sperrylite (PtAs<sub>2</sub>) was studied in rVV10, where its C<sub>33</sub> equals 263 GPa, its C<sub>44</sub> equals 60.8 GPa and its C<sub>66</sub> equals 60.8 GPa.

orthorhombic Cu<sub>3</sub>PS<sub>4</sub> (space group Pmn2<sub>1</sub>, #31) was studied in DFT-PBEsol, where its volume per atom equals 17 Å^3/atom. In experiments on Cu3PS4 (Pmn21), the volume is 17.52 Å³/atom (diffraction).

Within r2SCAN+rVV10, orthorhombic CsGdCdSe<sub>3</sub> (space group Cmcm, #63) is found to have an energy of cohesion of 4.01 eV per atom.

Within vdW-DF2, tetragonal NaBH<sub>4</sub> (space group P4<sub>2</sub>/nmc, #137) is found to have a unit cell dimension a of 4.361 Å and a c lattice constant of 5.853 Å. Experimentally, it has a = 4.354, c = 5.907 Å (tetragonal, 78 K, body-centred cell, X-ray diffraction).